Calculated properties

| Formula | Symmetry | System | Functional | Remark | Result | experiment |
|---|---|---|---|---|---|---|
| Au | - | (311) slab, about 9 Å thick, with Pt for the outermost Au | GGA-PBE | - | electronic density of states near the Fermi level (within about 0.2 eV) 0.560 states/eV per atom | - |
| GeSi3 | P-4m2 | Sb substituting for Ge, 1 in 8 | GGA-PBEsol | - | unit-cell parameter a 3.896 Å; lattice constant c 5.529 Å; mean dopant-site bond length (CN = 4) 2.572 Å; change in cell volume per atom 1.044 % | - |
| Si2GeSn | P-4m2 | neutral Sn-on-Si antisite, under +2.4% of biaxial strain in the (001) plane, 32-atom cell, from the pure elements | r2SCAN+rVV10 | doubtful: it includes the strain energy of another functional's geometry | E_f 0.09 eV | - |
| CdCl2 | R-3m | sheet, 1 layer | HSE06@PBE | - | computed minimum direct band gap 5.263 eV | bulk CdCl2 (R-3m): band gap 6.4 eV (single crystal, near-normal-incidence reflectance) |
| orthorhombic CrTiO4 | Cmmm | - | revPBE+U | - | total magnetic moment per atom 0.33 μB per atom | - |
| orthorhombic ordered Hf0.5Ti0.5Si2 | F222 | - | GGA-PBEsol | - | unit-cell parameter a 4.885 Å; b 8.363 Å; lattice constant c 8.699 Å | - |
| rhombohedral Fe2O3(0001) surface | R-3c | 6.6 Å film | GGA-PBE | doubtful: it includes the strain energy of another functional's geometry | specific surface energy 1.10 J/m2 | Fe2O3 (haematite, R-3c): mean surface energy 1.357 J/m² (surface free energy in vacuo) |
| monoclinic HfZrGeTiO8 | P2 | - | GGA-PBE | - | computed E_gap 3.04 eV | - |
| ordered Al0.5Ga0.5Te0.5Se0.25S0.25 | - | nanosheet | GGA-PBEsol | - | enthalpy of formation -0.45 eV atom⁻¹ | - |
| hexagonal ordered CuTe0.5Se0.5(11-20) surface | P-6m2 | 4.1 Å film | GGA-PBE | - | specific surface energy 0.13 J/m2 | - |
| FeB-type NiY(001) surface | - | 11.0 Å film | GGA-PBEsol | doubtful: it includes the strain energy of another functional's geometry | specific surface energy 1.41 J/m2 | - |
| CsRb3 | Fm-3m | (110) surface, 16.0 Å film | PET-OMAD-S (machine-learned potential) | - | specific surface energy 0.04 J/m2 | - |
| cubic HgY | Pm-3m | - | GGA-PBE | doubtful | electronic density of states near the Fermi level (within about 0.4 eV) 0.942 states/eV per atom | - |
| ZrTe5 | - | nanosheet | GGA-PBEsol | doubtful | work function 4.47 eV | - |
| trigonal MoSeTe | P-3m1 | nanosheet, 1 layer | PET-MAD-S 1.6 (machine-learned potential) | doubtful: it includes the strain energy of another functional's geometry | enthalpy of formation -0.48 eV atom⁻¹ | - |
| GeTe | - | (100) slab, about 12 Å thick, with Cd for the outermost Ge | r2SCAN+rVV10 | - | electronic density of states near the Fermi level (within about 0.2 eV) 0.251 states/eV per atom | - |
| orthorhombic Hf2MgO5(001) surface | Cmcm | 15.5 Å film | DFT-LDA | - | E_vac − E_VBM 5.75 eV | - |
| hexagonal BN | P-6m2 | nanosheet, 4 layers | HSE06@PBE | - | computed E_gap 5.68 eV | BN (P-6m2): optical gap 5.83 eV (film, 1 layer, UV-vis absorption) |
| cubic InAu4Y | F-43m | - | DFT-LDA | - | electronic density of states near the Fermi level (within about 0.4 eV) 0.245 states/eV per atom | - |
| monoclinic NbYO4 | P2/c | neutral oxygen vacancy (3-fold site), 24-atom cell, from the pure elements | GGA-PBEsol | - | E_f 6.38 eV | - |
| hexagonal TlLiGe(10-10) surface | P63mc | 7.8 Å film | GGA-PBE | doubtful: it includes the strain energy of another functional's geometry | specific surface energy 0.38 J/m2 | - |
| cubic MnFe | Pm-3m | neutral iron-on-manganese antisite, 32-atom cell | GGA-PBEsol | - | mean radial displacement of the defect's first coordination shell (positive outward) -0.001 Å; largest host-atom relaxation distance 0.011 Å | - |
| trigonal Zn2CdS2Te | P3m1 | - | PBE+D4 | - | computed ε(lowest unoccupied) − ε(highest occupied) 0.000 eV | - |
| BeTiB | P-6m2 | neutral Be vacancy, 24-atom cell, from the pure elements | GGA-PBEsol | doubtful: it includes the strain energy of another functional's geometry | E_f 2.73 eV | - |
| trigonal ordered Hg0.5Zn0.5Se0.5Te0.5(11-20) surface | P3m1 | 6.5 Å film | GGA-PBEsol | - | computed E_gap 1.40 eV | - |
| tetragonal InSc2YN4(100) surface | I-4m2 | 11.6 Å film | PW91 | doubtful: it includes the strain energy of another functional's geometry | specific surface energy 0.95 J/m2 | - |
| triclinic H2CuSO5 | P-1 | - | PBE+D3(BJ) | - | largest local magnetic moment (spin contribution) 0.643 μ_B | - |
| tetragonal AlCo2Nb(110) surface | P4/mmm | 7.8 Å film | GGA-PBEsol | - | specific surface energy 2.59 J/m2 | - |
| trigonal PtSTe | P3m1 | neutral platinum-on-sulfur antisite, 27-atom cell | optB88-vdW | - | electronic density of states near the Fermi level (within about 0.4 eV) 0.249 states/eV per atom | - |
| ordered TiNCl0.5Br0.5 | - | neutral bromine-on-chlorine antisite in a sheet, 24-atom cell, from the pure elements | GGA-PBE | - | E_f 0.36 eV | - |
| PbCdTe2 | R-3m | - | GGA-PBEsol | - | electronic density of states near the Fermi level (within about 0.4 eV) 0.155 states/eV per atom | - |
| monoclinic Sn3S2Se4 | Cm | nanosheet, 1 layer | optB86b-vdW | doubtful | E_vac − E_VBM 6.09 eV | - |